Calculated properties

Crystal & Symmetry & System & Theory & Result & measured \\
\hline
Ga2PAs & Cm & +2% biaxial strain in the (010) plane & BLYP & calculated band gap 0.6 eV & unstrained Ga2PAs (alloy, F-43m): band gap = 2.0 eV (300 K) \\
TiSSe & #24 & +2% uniaxial strain along [010], other dimensions held & GGA-PBEsol & mean distance to the nearest neighbour 2.303 Å; shortest distance from Ti to its first shell of neighbours 2.261 Å; longest distance from Ti to its first shell of neighbours 2.388 Å & - \\